{"formula": "Eu(OH)₂I", "sg": "#11", "xc": "the Hubbard-I limit (on PBEsol, with multiplets scaled to measurement)", "ECT (VB → 4f) [eV]": 2.2, "rare-earth valence (Hubbard-I)": 3}
{"formula": "Na4ZnAs2", "sg": "R-3m", "xc": "r2SCAN+rVV10", "volume per atom [Å^3/atom]": 26.3}
{"formula": "Cd₃SbSe₄I", "sg": "#186", "xc": "r2SCAN+D4", "total magnetic moment per atom [μB per atom]": 0.00}
{"formula": "K2Sr(O2)2", "sg": "P63/mmc", "xc": "DD-r2SCANH with spin-orbit coupling", "calculated band gap [eV]": 5.47}
{"formula": "LaScIr₄", "sg": "#216", "xc": "DFT (r2SCAN)", "volume per atom [Å^3/atom]": 17.9}
{"formula": "W₂IrB₂", "sg": "#71", "xc": "DFT (PBE)", "formation enthalpy [eV atom⁻¹]": -0.32}
{"formula": "Tl₂BaGeTe₄", "sg": "#121", "xc": "r2SCAN+rVV10", "volume per atom [Å^3/atom]": 34.2}
{"formula": "α-sodium ferrite", "sg": "#166", "lab value": "formation enthalpy -698 kJ/mol (trigonal, 298 K)", "xc": "DFT (PBE)", "formation enthalpy [eV atom⁻¹]": -1.38}
{"formula": "KLi₂BAs₂", "sg": "#139", "xc": "DFT (r2SCAN)", "shear modulus [GPa]": 9, "tensile modulus [GPa]": 24}
{"formula": "B2 nickel monoaluminide", "sg": "#221", "lab value": "volume 11.96 Å³/atom (diffraction)", "xc": "DFT (PBE)", "volume per atom [Å^3/atom]": 12.1}
{"formula": "K3YV2O8", "sg": "P-3m1", "xc": "an optimally tuned hybrid with spin-orbit coupling", "calculated band gap [eV]": 5.99}
{"formula": "copper(I) tetracyanoborate", "sg": "#215", "xc": "DFT (r2SCAN)", "volume per atom [Å^3/atom]": 15.6}
{"formula": "Hf₂GeO₆", "sg": "#15", "xc": "DFT (PBE)", "density [g/cm³]": 8.69, "formation energy with respect to competing phases [meV per atom]": 32, "cohesive energy (E_coh) [eV atom⁻¹]": 6.73}
{"formula": "tin(II) monofluorophosphate", "sg": "#9", "xc": "r2SCAN+rVV10", "calculated band gap [eV]": 3.85}
{"formula": "Li₂MgH₄", "sg": "#74", "xc": "hybrid DFT (HSE06)", "calculated band gap [eV]": 4.08}
{"formula": "ordered Rb₀.₅Li₀.₅LuO₂", "sg": "#160", "xc": "DFT (r2SCAN)", "density [g/cm³]": 7.32, "formation energy with respect to competing phases [meV per atom]": 42, "cohesive energy (E_coh) [eV atom⁻¹]": 5.82}
{"formula": "Li₃ScO₃", "sg": "#8", "xc": "DFT (r2SCAN)", "total magnetic moment per atom [μB per atom]": 0.00}
{"formula": "ordered LiAlSe₀.₅S₁.₅", "sg": "#7", "xc": "DFT (r2SCAN)", "volume per atom [Å^3/atom]": 20.7}
{"formula": "Ba₂BiCoO₆", "sg": "#139", "case": "transition: Néel", "xc": "r2SCAN+U fit to orders, mean field", "mean-field Néel temperature T_N from energy mapping [K]": 305}
{"formula": "CsCoO2", "sg": "P212121", "xc": "PBE+U", "calculated band gap [eV]": 1.40}
{"formula": "ordered LiSc₂In₀.₅Al₀.₅", "sg": "#123", "xc": "DFT (PBE)", "total magnetic moment per atom [μB per atom]": 0.00}
{"formula": "Na₂IrO₄", "sg": "#2", "xc": "DFT (r2SCAN)", "total magnetic moment per atom [μB per atom]": 0.00}
{"formula": "TlSrPbTaO₆", "sg": "#4", "xc": "DFT (r2SCAN)", "volume per atom [Å^3/atom]": 14.2}
{"formula": "HfW₂O₆", "sg": "#136", "case": "spin-unpolarized", "xc": "DFT (r2SCAN)", "volume per atom [Å^3/atom]": 11.6}